compound  symmetry  system  method  remark  result  lab value
La2Th2UO10 (lanthanum thorium uranium oxide)  R-3m, rhombohedral  element: O, face: (0 0 1)  r²SCAN  -  energy of a vacancy of O in a face 3.33 eV  -
CuMgTeSe3O10  P-1, triclinic  -  r2SCAN+U+rVV10  -  largest atomic moment 0.74 μB; magnetisation 0.00 T; lead of parallel spins over the best other order -12 meV per magnetic atom  -
Hf2V2WO12 (hafnium vanadium tungsten oxide)  Pbcn, orthorhombic  -  r²SCAN  -  net magnetic moment 0.00 μB/atom  -
AlTaO3  Cm  -  r2SCANh  -  net magnetic moment 0.00 μB/atom  -
InAl4N5 (indium aluminum nitride)  P21, monoclinic  -  r²SCAN  -  calculated least direct gap 3.40 eV  Al0.8In0.2N (alloy, P63mc): band gap 4.44 eV (film, in the basal plane, 300 K, spectroscopic ellipsometry)
Ag7MgAl7TcF32  P1, triclinic  -  r²SCAN  -  density 4.70 g/cm³; energy above competing phases 76 meV/atom; cohesive energy 4.63 eV/atom  -
MgTiSnO2(AsO4)2  P-1, triclinic  -  r2SCAN+rVV10  -  density-of-states mass of the electrons 5.60 mₑ; density-of-states mass of the holes 17.51 mₑ; electrons' least distance to the next band, among the states near their edge 0.00 eV; electron mass in the lightest direction 1.52 mₑ; electron mass in the heaviest direction 14.67 mₑ; distance from the electrons' edge to the other spin's 0.00 eV  -
Ti2O3 (titanium(III) oxide)  C2/c, monoclinic  -  r2SCAN+U  the magnetic order is undecided  largest atomic moment 0.64 μB; magnetisation 0.00 T  -
Be2B2PN5  C2, monoclinic  -  DD-r2SCANH  -  excess of the least direct gap over the band gap by DD-r2SCANH 0.36 eV  -
Sc-Zr-Ga compound Sc2ZrGa  P-3m1, trigonal  -  r²SCAN  -  formation energy -0.38 eV/atom  -
Ta-Ir-Pd compound Ta2Ir5Pd  P4/mmm, tetragonal  -  r²SCAN  -  volume 14.9 Å³/atom  -
Pb4O3Br2  Pbam, orthorhombic  -  HSE06+D3  -  volume 23.7 Å³/atom  -
LiFeVO4 (lithium iron vanadium oxide)  Imma, orthorhombic  ion: Li, by: vacancy, directions: 1  a learned potential (on structures that it relaxed and DFT didn't)  -  migration barrier for Li by vacancies along the easiest path, by a learned potential 0.19 eV  -
RuOsTe4 (ruthenium osmium telluride)  P2/m, monoclinic  -  r2SCAN+rVV10  -  net magnetic moment 0.00 μB/atom  -
Li18Cd11Sn9AsHS39  P1, triclinic  -  DD-r2SCANH with spin-orbit coupling  -  calculated band gap 3.46 eV  -
Ni2Cu5Sn4Sb4 (nickel copper tin antimonide)  P-3m1, trigonal  -  r²SCAN  -  density 8.09 g/cm³; energy above competing phases 35 meV/atom; cohesive energy 3.51 eV/atom; states at Fermi level 0.39 per eV per atom  -
InSn2(PO4)2F5  P21/c, monoclinic  -  r²SCAN  -  volume 14.6 Å³/atom  -
defect spinel Zn2Ti3O8(100) surface  -  -  r²SCAN  on (100), C next to Zn, H to O  energy of CH4's fragments side by side in r2SCAN -0.01 eV  -
Hf3CdB4Bi(0001) surface  P3m1, trigonal  -  r²SCAN  -  surface energy 0.19 J/m2  -
Hf3Ge  I-4  -  r²SCAN  -  volume 20.3 Å³/atom  -
Y11PaTa3MoO28  P2, monoclinic  -  HSE  -  calculated band gap 2.28 eV  -
SnCl4·3H2O  P21/c, monoclinic  -  r2SCAN+rVV10  -  density 2.60 g/cm³; energy above competing phases -3 meV/atom; cohesive energy 3.40 eV/atom  -
AgCdAsS3  P4322  -  HSE  -  formation energy -0.34 eV/atom  -
Tl3In(SO4)4F4  P-1, triclinic  -  r2SCAN+rVV10  -  density-of-states mass of the electrons 0.82 mₑ; density-of-states mass of the holes 5.55 mₑ; electrons' least distance to the next band, among the states near their edge 0.66 eV; electron mass in the lightest direction 0.72 mₑ; electron mass in the heaviest direction 1.06 mₑ; distance from the electrons' edge to the other spin's 0.00 eV  -